Simulation summary

HSE run on Tl₂ZnI₄ in P2₁, neutral V_Tl (site 1 of 2), 28-atom cell, chemical potentials of the pure elements (remark: doubtful: it includes the strain energy of another functional's geometry) finished: defect formation energy = 2.6 eV
r2SCAN+D3(BJ) run on 4H(a)-TaSe₂, isolated sheet, 3-layer-thick film finished: calculated energy band gap = 0.0 eV [experiment: bulk TaSe2 (P63/mmc): band gap = 0 eV (a metal, no gap)]